NO5Sc5 (C2/m, No. 12)
functional: DFT (PBEsol)
phonon contribution to the resistivity at room temperature along the best-conducting axis: 14.00 μΩ·cm
electrical resistivity anisotropy ratio (max/min): 1.74
resistivity due to phonon scattering at 77 K, calculated with Ziman's formula: 0.67 μΩ·cm
phonon-limited TCR at room temperature: 0.489 % per K
τ_Drude(300 K): 14.2 fs
ħω_p (PBEsol): 4.40 eV

KNi4P2 (Cmmm)
functional: Meep, on r2SCAN
wire-grid polarisation extinction ratio for 365 nm light: 18.8 dB
wire-grid polarizer transmittance at 365 nm: 63 %

CrErO6Te (P-31c, No. 163)
functional: Boltzmann equation in r2SCAN+U
remark: without scattering by spins
ratio of maximum to minimum directional lattice thermal conductivity at room temperature from the Boltzmann transport equation with r2SCAN+U: 1.19
minimum over directions of the lattice thermal conductivity κl at room temperature from Boltzmann transport using r2SCAN with a Hubbard U correction: 11.14 W/mK
average lattice thermal conductivity at room temperature (r2SCAN+U): 12.54 W/mK

CHf3Si (Cmcm, No. 63)
functional: r2SCAN+rVV10
E_f: -0.89 eV atom⁻¹

Fe17Re12 (I-43m, No. 217)
functional: r2SCAN+DMFT at 600 K with a fixed double counting
sensitivity of the electrical resistivity to a factor-of-ten decrease in the assumed scattering rate: 4 %
paramagnetic-state power factor at 600 K from dynamical mean-field theory: 0.0 μW/(cm K²)
κel (DMFT, PM phase, T = 600 K): 11.7 W/mK

V2Sb24O41 (P222)
functional: DFT (r2SCAN)
high-frequency relative permittivity: 5.56
minimum optical phonon frequency at q = 0: -137 cm-1
highest zone-centre phonon wavenumber with the longitudinal-optical (LO) correction: 819 cm-1

BaSb2O6 (P-31m), temperature: 300
functional: hybrid DFT (HSE06)
HSE06 κph(300 K) along the crystallographic c axis from the Peierls–Boltzmann equation: 3.77 W/mK

AgInMgSe3 (C222_1, No. 20), temperature: 300
functional: DFT (r2SCAN)
phonon thermal conductivity along the c axis at room temperature from r2SCAN Boltzmann transport calculations: 1.41 W/mK
increase in κL from natural abundance to isotopically pure at room temperature in r2SCAN: 1.28 %

AsAu3Sr2 (Fmmm, No. 69)
functional: DFT (PBEsol)
V/N: 24.4 A^3/atom

Sc5Si2Te2 (Cmcm, No. 63)
functional: DFT (r2SCAN)
magnetic moment: 0.00 μB per atom

LiYNiF6 (P42nm)
functional: r2SCAN+U
bulk modulus: 70 GPa

Cu3Ni (Pm-3m, No. 221)
functional: G₀W₀@r2SCAN
excited-electron lifetime at 2 eV from one-shot GW: 9.0 fs
hot-electron inelastic mean free path at 2 eV calculated with G0W0: 11.0 nm
hot-electron inelastic mean free path at 5 eV calculated with G0W0: 2.2 nm
G0W0 hole lifetime at 2 eV: 3.7 fs
G0W0 hole inelastic mean free path at 2 eV: 0.61 nm

Sc2ZnSi3 (Fmmm)
functional: r2SCAN, with independent particles
imaginary refractive index k of the film at 193 nm: 2.65
n (film, λ = 193 nm): 1.54

BaBi2O6 (P-31m, No. 162)
functional: r2SCANh
computed min. direct gap: 2.80 eV
computed fundamental gap including spin–orbit effects: 2.78 eV
volumetric mass density: 6.95 g cm⁻³
energy above the lowest-energy combination of other phases: -5 meV/atom
observed: band gap = 2.6 eV (powder, 295 K, diffuse reflectance), optical gap = 1.93 eV (diffuse reflectance)

BiO4Sc (I4_1md, No. 109)
functional: G₀W₀@r2SCAN (with r2SCAN's spin-orbit coupling added)
computed G0W0+SOC direct band gap: 1.72 eV
computed difference between the direct and fundamental band gaps (G0W0+SOC): 0.00 eV

CaO6V4 (Cmcm, No. 63)
functional: DFT (r2SCAN)
bulk modulus: 177 GPa

K2SrP4O12 (I-4)
functional: DFT (r2SCAN)
static relative permittivity: 5.9

AlInO4Zn (Cmcm, No. 63)
functional: r2SCANh
computed band gap: 3.17 eV

Ba2HfO6Ti (P4mm, No. 99)
functional: Boltzmann equation in the hybrid HSE06
relative coherence contribution to the lattice thermal conductivity at room temperature (BTE, HSE06): 5.72 %
ratio of largest to smallest principal lattice thermal conductivity at room temperature from the phonon Boltzmann equation at the HSE06 level: 1.05
phonon thermal conductivity κph in the direction where it is lowest, from the Boltzmann equation with HSE06 at room temperature: 6.01 W/mK
mean phonon Γ/ω (HSE06, 300 K): 2.0 %
κl,avg (HSE06, T = 300 K): 6.21 W/mK

2H-tungsten ditelluride (P6_3/mmc, No. 194)
functional: hybrid DFT (HSE06)
computed band gap: 1.24 eV
observed: WTe2 (Pmn21): band gap = 0.07 eV (nanostructure, 1 layer, micro-focus laser ARPES at 30-40 K)

zinc-blende ZnS (F-43m, No. 216)
functional: DFT (r2SCAN)
E_f: -0.98 eV atom⁻¹
observed: formation enthalpy = -202.9 kJ/mol (sphalerite, 298 K)

GeMg2P4Sn (I-4, No. 82), temperature: 300
functional: Boltzmann equation in the hybrid HSE06
average lattice thermal conductivity at room temperature from the Boltzmann transport equation (HSE06): 18.87 W/mK
phonon thermal conductivity κph in the direction where it is lowest, from the Boltzmann equation with HSE06 at room temperature: 18.27 W/mK
ratio of largest to smallest principal lattice thermal conductivity at room temperature from the phonon Boltzmann equation at the HSE06 level: 1.10
average phonon broadening relative to mode frequency at room temperature from the BTE with the HSE06 hybrid functional: 0.71 %
relative coherence contribution to the lattice thermal conductivity at room temperature (BTE, HSE06): 0.55 %

GeHg2O4 (Pnma, No. 62)
functional: hybrid DFT (HSE06)
computed min. direct gap: 1.60 eV
volumetric mass density: 7.37 g cm⁻³
energy above the lowest-energy combination of other phases: 69 meV/atom

(11-20) ZrNiAl-type AlPdTb surface
functional: DFT (r2SCAN)
specific surface energy: 1.37 J/m2